Simulation summary

[PW91] GaBAl₂N₄ in Pm: mean electron effective mass = 0.35 m_e
[PBEsol] wurtzite cadmium(II) sulfide, Sb_S center, 1 in 18: largest spin moment on one atom = 0.207 μB
[r2SCAN] BaCuF4 in Cmc21, neutral Ba vacancy, 24-atom cell, from the pure elements (remark: doubtful: it includes the strain energy of another functional's geometry): formation energy = 9.68 eV
[MACE-MPA-0 (machine-learned potential)] RbFe₂As₂ in I4/mmm, (1 0 1) surface plane, 7.2 Å film: surface energy = 0.70 J/m2
[PW91] Ni₂InBi in Pmn2₁, (1 0 0) surface plane, 8.1 Å film: work function = 4.08 eV
[PET-MAD-S 1.6 (machine-learned potential)] body-centered tetragonal zinc(II) oxide: volume = 12.3 Å³/atom; vs observed: ZnO (P63mc): volume 11.80 Å³/atom (diffraction)
[PBEsol] B₂NP in P3m1, (11-20) surface plane, 5.8 Å film: ionization energy = 5.30 eV
[RPBE] rock-salt scandium mononitride in Fm-3m, (1 1 0) surface plane, 11.1 Å film (remark: doubtful: it includes the strain energy of another functional's geometry): surface energy = 2.67 J/m2
[revTPSS] InGaSb₂, (11-20) slab, about 9 Å thick: electron affinity = 3.82 eV
[WC] Co3Sn2S2 in R-3m, neutral Co vacancy, 28-atom cell: net spin moment of the cell = 0.962 μB, largest spin moment on one atom = 0.168 μB
[PBEsol] Pt₂Ge in I4/mmm: calculated band gap = 0.00 eV
[LDA] HfTiN₂ in P4/mmm, (1 1 0) surface plane, 8.8 Å film: density of states within about 0.2 eV of the Fermi level = 0.506 states/eV per atom
[WC] SnSi₅ in P3m1, Co_Si center (site 3 of 5), 1 in 20: calculated gap between filled and empty levels = 0.000 eV
[optB88-vdW] fluorite-type cobalt disilicide: density of states within about 0.2 eV of the Fermi level = 0.337 states/eV per atom, mean Fermi velocity = 7.638 10⁵ m/s
[revPBE] InAlPSb in R3m, (11-20) surface plane, 4.3 Å film (remark: doubtful: it includes the strain energy of another functional's geometry): surface energy = 0.21 J/m2
[PBE+D3(BJ)] aluminum trichloride in C2/m, two-dimensional (2D) nanosheet, 1 layer: mean electron effective mass = 1.46 m_e
[PBEsol] Cu3Au-type Pt₃Pb: lattice constant a = 4.067 Å; vs observed: a = 4.058 Å (L1_2)
[LDA] ScGaZnO₄ in R3m, (11-20) surface plane, 4.9 Å film (remark: doubtful: it includes the strain energy of another functional's geometry): surface energy = 1.64 J/m2
[PBEsol] In₂BAs₃ in Imm2, (1 0 0) surface plane, 3.9 Å film: electron affinity = 3.85 eV
[PBE] TiVMnCo in P4mm, (1 1 0) surface plane, 6.2 Å film: surface energy = 2.43 J/m2
[PBE0@PBE] wurtzite BeO in P63mc, (11-20) surface, 8.1 Å film: ionization energy = 9.06 eV
[PBEsol] Ga3Al2P3As2 in Cm, Mg substituting for Al (next to 2 As and 2 P), 16.7% Mg: calculated widest gap near the Fermi level = 1.248 eV, calculated gap between filled and empty levels = 0.000 eV
[LDA] zinc-blende tin monocarbide, (1 1 0) surface plane, 7.2 Å film, hydrogen-capped: calculated smallest direct gap = 2.150 eV
[PBEsol] AsSb₃STe₂Se₃ in Cm, Ge_Sb center (next to 2 S, 2 Se and 1 Te), 1 in 9: substitution energy = 0.27 eV